DFT results

Calculations on Zn2SeS (P-4m2) with PBE+D3(BJ) yield a calculated E_g of 1.6 eV.
With r²SCAN, we obtain for Zn2HfSnO6 (R3) (+3% shear strain between [0001] and [11-20]) a calculated E_g (direct) of 3.109 eV.
With DFT-LDA, we obtain for ZnV2O6 (C2) (at 5 GPa) a V/N of 10 Å³ per atom. When ZnV2O6 (C2) at ambient pressure is measured, the volume is 11.07 Å³/atom (diffraction).
With r²SCAN, we obtain for L12 ZrAl3 a DOS within ~0.2 eV of E_F of 0.423 states/eV per atom, a Fermi-surface average of v_F of 7.558 10⁵ m/s, a Voigt–Reuss–Hill shear modulus of 74.64 GPa, a Young's modulus (Voigt–Reuss–Hill average) of 183.1 GPa, a single-crystal elastic constant C11 of 197.3 GPa and a single-crystal elastic constant C12 of 68.72 GPa. Experimentally, ZrAl3 (tetragonal, I4/mmm) has a Young's modulus of 196 GPa.